| Compound | Symmetry | System | Theory | Remark | Result | experiment |
|---|---|---|---|---|---|---|
| Sc2Ga2AlN5 | R3m | Zr substituting for Sc (site 2 of 2), 1 in 8 | HSE06 | - | computed widest DOS gap near the Fermi level E_F 2.223 eV; computed energy of the lowest unoccupied state relative to the highest occupied state 0.000 eV | - |
| Cu2 S1 Se1 Te1 Zr1 | P1̄, triclinic | - | r2SCAN | - | computed widest DOS gap near the Fermi level E_F 0.334 eV; computed energy of the lowest unoccupied state relative to the highest occupied state 0.334 eV | - |
| SrCa2N2 | P-3m1 | As substituting for N, 1 in 12 | evGW0@PBEsol | - | computed widest DOS gap near the Fermi level E_F 2.299 eV; computed energy of the lowest unoccupied state relative to the highest occupied state 2.299 eV | - |
| orthorhombic KNbO₃ | - | Sn at the Nb position, 1-in-8 replacement | HSE06 | - | computed widest DOS gap near the Fermi level E_F 3.370 eV; computed energy of the lowest unoccupied state relative to the highest occupied state 0.000 eV; largest on-site spin moment 0.073 Bohr magnetons | - |
| WMo3S4Te4 | Pmm2 | neutral Mo-on-Te antisite (next to 3 Mo), 24-atom cell | rVV10 | - | computed widest DOS gap near the Fermi level E_F 0.200 eV; computed energy of the lowest unoccupied state relative to the highest occupied state 0.000 eV | - |
| kesterite-type Cu₂ZnSnS₄ | - | - | GLLB-SC | - | computed widest DOS gap near the Fermi level E_F 1.356 eV; computed energy of the lowest unoccupied state relative to the highest occupied state 1.356 eV | - |
| S2 Se1 Te2 Zn5 | R3m, rhombohedral | - | GW (G0W0 from r2SCAN) | - | computed widest DOS gap near the Fermi level E_F 1.514 eV; computed energy of the lowest unoccupied state relative to the highest occupied state 1.514 eV | - |
| Al4 As5 In3 P2 | Cm, monoclinic | - | r2SCAN | - | computed widest DOS gap near the Fermi level E_F 1.637 eV; computed energy of the lowest unoccupied state relative to the highest occupied state 1.637 eV | - |
| PbSnSe2 | P-1 | - | PBEsol0 | - | computed widest DOS gap near the Fermi level E_F 0.893 eV; computed energy of the lowest unoccupied state relative to the highest occupied state 0.893 eV | - |
| MgCd7Te8 | Fmm2 | neutral Te vacancy (site 4 of 4), 32-atom cell | RS-DDH | - | computed widest DOS gap near the Fermi level E_F 1.722 eV; computed energy of the lowest unoccupied state relative to the highest occupied state 1.722 eV | - |
| B1 C4 Cu1 N4 | P4̄3m, cubic | Bi at the C position, 1-in-16 replacement | PBEsol | - | computed widest DOS gap near the Fermi level E_F 1.044 eV; computed energy of the lowest unoccupied state relative to the highest occupied state 0.000 eV | - |
| Pt2 S2 Se4 Sn1 | Cm, monoclinic | neutral Se vacancy (site 1 of 4), supercell of 36 atoms | HSE06+D3(BJ) | doubtful | computed widest DOS gap near the Fermi level E_F 0.720 eV | - |
| Ge3 Si5 | I4̄2m, tetragonal | - | r2SCAN+SOC | - | computed widest DOS gap near the Fermi level E_F 0.651 eV; computed energy of the lowest unoccupied state relative to the highest occupied state 0.651 eV | - |
| Na2 O3 Pd1 | C2/m, monoclinic | Li at the Na position (site 2 of 3), 1-in-12 replacement | MN12-SX | - | computed widest DOS gap near the Fermi level E_F 3.405 eV; computed energy of the lowest unoccupied state relative to the highest occupied state 3.405 eV | - |
| M-YTaO4 | C2/c | Ru substituting for Ta, 1 in 4 | DD-r2SCANH | - | computed widest DOS gap near the Fermi level E_F 3.496 eV; computed energy of the lowest unoccupied state relative to the highest occupied state 3.496 eV; total spin moment m_s of the cell 3 Bohr magnetons; largest on-site spin moment 2.110 Bohr magnetons | undoped YTaO4 (C2/c): band gap = 5.0 eV (transmittance) |
| Cd3 Mg1 Se1 Te3 | R3m, rhombohedral | neutral Te vacancy (site 3 of 3), supercell of 32 atoms | PBEsol | - | computed widest DOS gap near the Fermi level E_F 0.648 eV; computed energy of the lowest unoccupied state relative to the highest occupied state 0.648 eV | - |